Calculated properties

## V₃BN (Cmcm)
isotropic Eliashberg theory in PBEsol results
superconducting temperature by isotropic Eliashberg theory: 0.4 K

## PdAu₃Sb₄ (P3̄m1)
isotropic Eliashberg theory in r2SCAN results
superconducting temperature by isotropic Eliashberg theory: 1.2 K

## BaMgZn₄ (P6/mmm), spin-orbit: if heavy
isotropic Eliashberg theory in r2SCAN results
superconducting temperature by isotropic Eliashberg theory: 0.4 K

## CuGa₂Al₂ (I4/mmm), spin-orbit: if heavy
isotropic Eliashberg theory in r2SCAN results
superconducting temperature by isotropic Eliashberg theory: 1.3 K

## ScHf₂Ta₄Nb₈ (I4/m), spin-orbit: if heavy
Eliashberg theory (on r2SCAN's linear response, with PBEsol's spin-orbit correction) results
superconducting temperature by isotropic Eliashberg theory: 14.1 K
superconducting temperature by anisotropic Eliashberg theory in r2SCAN, with any correction for spin-orbit coupling: 14.4 K
electron-phonon coupling λ: 1.38
logarithmic mean energy of the phonons that couple in r2SCAN, with any correction for spin-orbit coupling: 12.1 meV
Sommerfeld coefficient γ in r2SCAN, with any correction for spin-orbit coupling: 112.42 mJ/(mol K²)
London penetration depth without defects in r2SCAN, with any correction for spin-orbit coupling: 88 nm

## HfTi2N3 (Immm), spin-orbit: if heavy
Eliashberg theory (on r2SCAN's linear response, with PBEsol's spin-orbit correction) results
superconducting temperature by isotropic Eliashberg theory: 11.5 K
superconducting temperature by anisotropic Eliashberg theory in r2SCAN, with any correction for spin-orbit coupling: 12.1 K
electron-phonon coupling λ: 0.82
logarithmic mean energy of the phonons that couple in r2SCAN, with any correction for spin-orbit coupling: 26.5 meV
Sommerfeld coefficient γ in r2SCAN, with any correction for spin-orbit coupling: 10.20 mJ/(mol K²)
London penetration depth without defects in r2SCAN, with any correction for spin-orbit coupling: 38 nm

## Ti₄MoAl (Cmmm)
isotropic Eliashberg theory in r2SCAN results
superconducting temperature by isotropic Eliashberg theory: 1.2 K

## ZrNb₂C₃ (Immm), spin-orbit: if heavy
isotropic Eliashberg theory in r2SCAN results
superconducting temperature by isotropic Eliashberg theory: 9.2 K

## Ta₉W (P4/mmm), spin-orbit: if heavy
Eliashberg theory (on r2SCAN's linear response, with PBEsol's spin-orbit correction) results
superconducting temperature by isotropic Eliashberg theory: 6.7 K
superconducting temperature by anisotropic Eliashberg theory in r2SCAN, with any correction for spin-orbit coupling: 6.9 K
electron-phonon coupling λ: 0.89
logarithmic mean energy of the phonons that couple in r2SCAN, with any correction for spin-orbit coupling: 12.5 meV
Sommerfeld coefficient γ in r2SCAN, with any correction for spin-orbit coupling: 52.07 mJ/(mol K²)
London penetration depth without defects in r2SCAN, with any correction for spin-orbit coupling: 36 nm

## gamma-Nb4N3 (I4/mmm)
isotropic Eliashberg theory in r2SCAN results
superconducting temperature by isotropic Eliashberg theory: 10.5 K
experimental value: Nb4N3 (tetragonal, I4/mmm): superconducting temperature = 7.2 K

## Nb₄C₃O₂ (R3̄m)
isotropic Eliashberg theory in PBEsol results
superconducting temperature by isotropic Eliashberg theory: 15.6 K

## Mo₇Si (Pm3̄), spin-orbit: if heavy
isotropic Eliashberg theory in r2SCAN results
superconducting temperature by isotropic Eliashberg theory: 6.5 K

## LaCoBN (P4/nmm), spin-orbit: if heavy
isotropic Eliashberg theory in r2SCAN results
superconducting temperature by isotropic Eliashberg theory: 0.0 K

## KMgB₄ (P6/mmm), spin-orbit: if heavy
isotropic Eliashberg theory in r2SCAN results
superconducting temperature by isotropic Eliashberg theory: 23.4 K

## In₃S₄ (Cmmm)
isotropic Eliashberg theory in r2SCAN results
superconducting temperature by isotropic Eliashberg theory: 0.2 K

## TlPb (P6₃/mmc), spin-orbit: if heavy
Eliashberg theory (on r2SCAN's linear response, with PBEsol's spin-orbit correction) results
superconducting temperature by isotropic Eliashberg theory: 7.1 K
superconducting temperature by anisotropic Eliashberg theory in r2SCAN, with any correction for spin-orbit coupling: 7.3 K
logarithmic mean energy of the phonons that couple in r2SCAN, with any correction for spin-orbit coupling: 4.0 meV
Sommerfeld coefficient γ in r2SCAN, with any correction for spin-orbit coupling: 7.72 mJ/(mol K²)
London penetration depth without defects in r2SCAN, with any correction for spin-orbit coupling: 56 nm
coherence length without defects in r2SCAN, with any correction for spin-orbit coupling: 42 nm

## CaZn₂ (P6₃/mmc)
isotropic Eliashberg theory in r2SCAN results
superconducting temperature by isotropic Eliashberg theory: 0.4 K

## In₅Te₆ (R3̄m), spin-orbit: if heavy
Eliashberg theory (on r2SCAN's linear response, with PBEsol's spin-orbit correction) results
superconducting temperature by isotropic Eliashberg theory: 2.3 K
superconducting temperature by anisotropic Eliashberg theory in r2SCAN, with any correction for spin-orbit coupling: 2.4 K
electron-phonon coupling λ: 0.82
logarithmic mean energy of the phonons that couple in r2SCAN, with any correction for spin-orbit coupling: 5.6 meV
Sommerfeld coefficient γ in r2SCAN, with any correction for spin-orbit coupling: 13.58 mJ/(mol K²)
London penetration depth without defects in r2SCAN, with any correction for spin-orbit coupling: 67 nm

## La3Al (Pm-3m)
isotropic Eliashberg theory in PBEsol results
superconducting temperature by isotropic Eliashberg theory: 10.4 K
experimental value: superconducting temperature = 6.06 K (roughly, by heat capacity, on a single crystal)

## NdZn₂Si₂ (I4/mmm)
isotropic Eliashberg theory in r2SCAN results
superconducting temperature by isotropic Eliashberg theory: 1.0 K

## LiMgB₄ (P6/mmm), spin-orbit: if heavy
isotropic Eliashberg theory in r2SCAN results
superconducting temperature by isotropic Eliashberg theory: 19.3 K

## ScMoC₂ (P6₃/mmc), spin-orbit: if heavy
isotropic Eliashberg theory in r2SCAN results
superconducting temperature by isotropic Eliashberg theory: 52.7 K

## TiNb₆MoC₈ (Fm3̄m), spin-orbit: if heavy
isotropic Eliashberg theory in r2SCAN results
superconducting temperature by isotropic Eliashberg theory: 11.4 K

## PdAuH (R3m)
isotropic Eliashberg theory in r2SCAN results
superconducting temperature by isotropic Eliashberg theory: 0.0 K